{"compound": "wurtzite GaN with Mg on 12.5% of the cation sites and Ti on 12.5% of the cation sites", "system": "stress-free, one quasi-random Ga36Mg6Ti6N48 cell", "method": "LDA", "remark": "not checked against measurements", "cell parameter a [Å]": 3.193, "lattice constant c [Å]": 5.132}
{"compound": "superlattice built from repeated rutile TiO2/SiO2 (100) bilayers", "system": "P2/m phase, 3/1 stacking of cation planes, no applied stress, in the undistorted rutile frame", "method": "PBEsol", "remark": "not checked against measurements", "lattice parameter along the a axis [Å]": 4.524, "lattice parameter b [Å]": 4.491, "lattice parameter c [Å]": 2.870, "V per formula unit [Å3]": 29.15, "maximum deviation of the cell angles from 90° [degrees]": 0.6}
{"compound": "zinc blende GaN with O on 12.5% of the anion sites and compensating vacancies on 4.17% of the cation sites", "system": "Ga46N42O6 cell at its equilibrium lattice parameters", "method": "r2SCAN+rVV10", "remark": "not checked against measurements", "cell parameter a [Å]": 4.484}
{"compound": "polar orthorhombic (Pca21) Hf0.5Zr0.5O2 with Er on 18.8% of the cation sites and compensating vacancies on 4.69% of the O sites", "system": "stress-free, one quasi-random Hf13Zr13Er6O61 cell", "method": "r2SCAN+rVV10", "remark": "not checked against measurements; the polar phase is strongly distorted; a more distorted form of the stress-free polar phase is lower", "cell parameter a [Å]": 5.236, "lattice constant b [Å]": 5.117, "lattice constant c [Å]": 5.121}
{"compound": "ScRhGe", "space_group": "P-62m", "lab value": "a = 6.672, c = 3.794 Å", "method": "r2SCAN", "unit-cell edge length a [Å]": 6.667, "lattice parameter c [Å]": 3.834}
{"compound": "anatase cell of 8 TiO2 units with 1 Al and 1 V occupying Ti positions", "system": "most stable configuration found, fully relaxed cell, P2 symmetry, ideal anatase axes with a ≤ b", "method": "r2SCAN+rVV10", "remark": "not checked against measurements", "lattice parameter along the a axis [Å]": 3.742, "lattice parameter b [Å]": 3.742, "lattice parameter c [Å]": 9.456, "V per formula unit [Å3]": 33.09, "maximum deviation of the cell angles from 90° [degrees]": 0.3}
{"compound": "w-Al0.75Sc0.25N with mutually compensating cation and nitrogen vacancies (2.08% and 2.08% of the respective sublattices)", "system": "cell and ions relaxed to zero stress, single Al35Sc12N47 SQS cell", "method": "r2SCAN", "cell parameter a [Å]": 3.236, "lattice constant c [Å]": 4.980}
{"compound": "wurtzite Al0.83Sc0.17N with 16.7% La on the cation sublattice", "system": "cell and ions relaxed to zero stress, single Al32Sc8La8N48 SQS cell", "method": "LDA", "remark": "not checked against measurements", "cell parameter a [Å]": 3.305, "lattice constant c [Å]": 5.134}
{"compound": "zinc-substituted bulk AlN in the graphite-like hexagonal phase (sheets held planar, 18.8% of cations substituted, compensated by removing 6.25% of the nitrogen)", "system": "cell and ions relaxed to zero stress, single Al39Zn9N45 SQS cell", "method": "LDA", "remark": "not checked against measurements", "cell parameter a [Å]": 3.314, "lattice constant c [Å]": 4.148}
{"compound": "w-Al0.67Sc0.33N:(Ti,C) with Ti substituting 2.08% of cations and C substituting 2.08% of anions", "system": "cell and ions relaxed to zero stress, single Al31Sc16TiCN47 SQS cell", "method": "r2SCAN", "remark": "not checked against measurements", "cell parameter a [Å]": 3.274, "lattice constant c [Å]": 5.002}
{"compound": "hexagonal wurtzite AlN having Ca on 12.5% of its cation sites and compensating vacancies on 4.17% of its N sites", "system": "cell and ions relaxed to zero stress, single Al42Ca6N46 SQS cell", "method": "LDA", "remark": "not checked against measurements", "cell parameter a [Å]": 3.160, "lattice constant c [Å]": 4.972}
{"compound": "1T-TiTe2", "lab value": "a = 3.79, c = 6.45 Å (CdI2 type)", "method": "r2SCAN", "remark": "without dispersion, so weakly bound layers or chains may lie too far apart; the lattice has imaginary phonons at 295 K in one or more functionals", "unit-cell edge length a [Å]": 3.801, "lattice parameter c [Å]": 6.904}
{"compound": "magnesium-doped bulk ZnO in the graphite-like hexagonal phase (sheets held planar, 50% doping on a cation basis, dopants filling neighboring sheets one by one)", "system": "Zn24Mg24O48 cell at its equilibrium lattice parameters", "method": "LDA", "remark": "not checked against measurements", "cell parameter a [Å]": 3.424, "lattice constant c [Å]": 4.235}
{"compound": "Be-Hf co-doped wurtzite GaN with 25% Be and 25% Hf on the cation sites", "system": "cell and ions relaxed to zero stress, single Ga24Be12Hf12N48 SQS cell", "method": "r2SCAN+rVV10", "remark": "not checked against measurements", "cell parameter a [Å]": 3.224, "lattice constant c [Å]": 4.986}
{"compound": "ZrO2:Ge (Pca2₁, Ge on 6.25% of cation sites)", "system": "cell and ions relaxed to zero stress, single Zr30Ge2O64 SQS cell", "method": "LDA", "remark": "not checked against measurements", "cell parameter a [Å]": 5.228, "lattice constant b [Å]": 4.998, "lattice constant c [Å]": 5.020}
{"compound": "Zn-Ti co-doped wurtzite AlN with 8.33% Zn and 8.33% Ti on the cation sites", "system": "cell and ions relaxed to zero stress, single Al40Zn4Ti4N48 SQS cell", "method": "PBEsol", "remark": "not checked against measurements", "cell parameter a [Å]": 3.145, "lattice constant c [Å]": 4.993}
{"compound": "ZrPdGe", "space_group": "Pnma", "system": "cell setting with b < a < c", "lab value": "a = 6.677, b = 3.954, c = 7.702 Å (quoted from experiment, on the paper's own axes)", "method": "r2SCAN", "unit-cell edge length a [Å]": 6.707, "lattice parameter b [Å]": 3.963, "lattice parameter c [Å]": 7.735}
{"compound": "Li-Ti co-doped wurtzite GaN with 4.17% Li and 8.33% Ti on the cation sites", "system": "cell and ions relaxed to zero stress, single Ga42Ti4Li2N48 SQS cell", "method": "LDA", "remark": "not checked against measurements", "cell parameter a [Å]": 3.163, "lattice constant c [Å]": 5.134}
{"compound": "ZrB12", "space_group": "Fm-3m", "lab value": "a = 7.408 Å", "method": "r2SCAN", "unit-cell edge length a [Å]": 7.392}
{"compound": "Pca21-phase HfO2 doped with 12.5% Al and 6.25% Ce (cation-site basis) and containing 3.12% compensating O vacancies (O-site basis)", "system": "cell and ions relaxed to zero stress, single Hf26Al4Ce2O62 SQS cell", "method": "PBEsol", "remark": "not checked against measurements", "cell parameter a [Å]": 5.233, "lattice constant b [Å]": 4.978, "lattice constant c [Å]": 5.049}
{"compound": "Ir2P", "space_group": "Fm-3m", "lab value": "a = 5.54 Å (anti-fluorite, 298 K)", "method": "RPBE", "remark": "the lattice has imaginary phonons at 295 K in one or more functionals", "unit-cell edge length a [Å]": 5.6095}
{"compound": "(Mg, Ta) co-doped layered hexagonal AlN with 8.33% Mg and 4.17% Ta on the cation sites, layers held flat", "system": "cell and ions relaxed to zero stress, single Al42Mg4Ta2N48 SQS cell", "method": "LDA", "remark": "not checked against measurements", "cell parameter a [Å]": 3.313, "lattice constant c [Å]": 4.133}
{"compound": "RP-type layered perovskite Ca3Ti2O7", "system": "Cmc2_1 (No. 36), relaxed to zero stress, a ≤ b along the ideal RP parent axes", "method": "LDA", "remark": "this method missed its lab check", "lattice parameter along the a axis [Å]": 3.787, "lattice parameter b [Å]": 3.787, "lattice parameter c [Å]": 19.070, "V per formula unit [Å3]": 136.70}
{"compound": "Hf0.25Zr0.75O2 in space group Pca2₁ (No. 29)", "system": "cell and ions relaxed to zero stress, single Zr24Hf8O64 SQS cell", "method": "r2SCAN", "cell parameter a [Å]": 5.276, "lattice constant b [Å]": 5.061, "lattice constant c [Å]": 5.088}